Crystal, Space group, Case, Theory, Remark, Result, lab value
CrSi2-type tantalum digermanide, -, "(0001) face, 4.5 Å thick film", GGA-PBEsol, -, mean nearest-neighbour (NN) spacing 2.618 Å; film thickness (nucleus to nucleus) 2.532 Å; minimum interatomic distance 2.618 Å, -
Mo-W-Sn compound Mo2WSn6, "C222, orthorhombic", -, DFT-LDA, -, bulk elastic modulus 149 GPa, -
skippenite (Bi2Se2Te), -, "2D slab, 2-layer-thick film", r²SCAN+D4, -, electron affinity χ 4.71 eV, -
Fe2PtNi, Pmmm, "(110) surface, 8.5 Å film", optB88-vdW, -, DOS within ~0.2 eV of E_F 0.851 states/eV per atom; degree of spin polarisation around E_F -59.82 %; maximum spin magnetic moment on a single atom 2.932 Bohr magnetons, -
Bi2Te3 (bismuth telluride), "R-3m, rhombohedral", "2D slab, 3-layer-thick film", PET-MAD-S 1.6+D3(BJ) (machine-learned potential), -, cleaving energy 0.33 J/m², -
As5Ga6P, "P3m1, trigonal", "neutral phosphorus antisite on the arsenic site (PAs) (site 1 of 5), 36-atom cell, μ_i = μ_i(pure element)", GGA-PBEsol, -, formation energy E_f -0.16 eV, -
LaYTa2O8 (lanthanum yttrium tantalum oxide), "P2, monoclinic", -, MACE-MPA-0 (machine-learned potential), -, Hill-averaged shear modulus G_H 57.47 GPa; E_VRH 149.9 GPa; maximum zone-centre vibrational frequency of the computational cell 762.5 1/cm; YTaO4–LaTaO4 mixing energy (P2/c endmembers as reference) 10.05 meV per atom; ν_VRH 0.304; longitudinal acoustic velocity (polycrystalline average) 5.259 km/s, -
CuZnSe2, R3m, -, GGA-PBEsol, -, a 3.891 Å; unit-cell parameter c 19.24 Å, -
ordered Na0.5Li0.5Se, "P3m1, trigonal", -, revPBE, -, ΔE_f -0.87 eV/atom, -
ordered NbAs0.5P0.5, "Imm2, orthorhombic", "(1 0 0) face, 6.7 Å thick film", DFT-LDA, -, DOS within ~0.2 eV of E_F 0.696 states/eV per atom, -
FeSb2 (iron diantimonide), "Pnnm, orthorhombic", "(0 1 0) face, 9.6 Å thick film", r2SCAN meta-GGA, doubtful, electron work function 4.81 eV, -
AgAuF4, I4/mcm, -, HSE06@PBE, -, theoretical max. energy gap near E_F 3.040 eV; theoretical HOMO-LUMO energy gap ΔE_HL 3.040 eV, -
Mn-Fe-Ni compound MnFeNi2, "I-4m2, tetragonal", "(1 0 0) face, 3.6 Å thick film", DFT-LDA, -, net magnetic moment μ 2.16 μB/atom, -
AsBrCd2, "P3m1, trigonal", -, GGA-PBEsol, -, a 4.440 Å; unit-cell parameter c 7.138 Å, -
C, R-3m, "sheet, 2 layers", r²SCAN+rVV10, doubtful, electron work function 4.30 eV, "C (graphene, P63/mmc): work function = 4.6 eV (monolayer)"
Mg2SnSiO6, R3, -, HSE06 hybrid DFT, -, theoretical max. energy gap near E_F 5.453 eV; theoretical HOMO-LUMO energy gap ΔE_HL 5.453 eV, -
O12Se3Te, "P-1, triclinic", -, HSE06@PBE, -, theoretical band gap E_g 1.80 eV, -
MgSn3O4 (magnesium tin oxide), "Pmm2, orthorhombic", -, PBE+D3(BJ), -, ΔE_f -1.56 eV/atom, -
half-Heusler BiNiY, -, "(1 1 0) face, 13.5 Å thick film", GGA-PBEsol, -, γ_surf 1.29 J/m², -
BrNaO3, "P2_13, cubic", -, GGA-PBEsol, -, cell volume per atom 15.0 Å³/atom, volume = 15.09 Å³/atom (diffraction)
RbKBa6, P-6m2, "neutral Rb-on-Ba antisite (site 1 of 2), 24-atom cell", r2SCAN meta-GGA, -, DOS within ~0.4 eV of E_F 1.511 states/eV per atom, -
pyrite palladium diselenide, -, "cobalt dopant on a palladium site (CoPd), 1-in-8 replacement", GGA-PBEsol, -, a 6.097 Å; average bond length at the dopant site (6 nearest neighbors) 2.388 Å; ΔV/V (per-atom volumes) -2.660 %, -
3R-MoSSe, R3m, "sheet, 2 layers", SCAN, doubtful, electron affinity χ 3.67 eV, -
rock-salt ZnO, Fm-3m, -, HSE06 hybrid DFT, -, theoretical band gap E_g 2.45 eV, ZnO (phase not stated): band gap = 3.37 eV (intrinsic ZnO)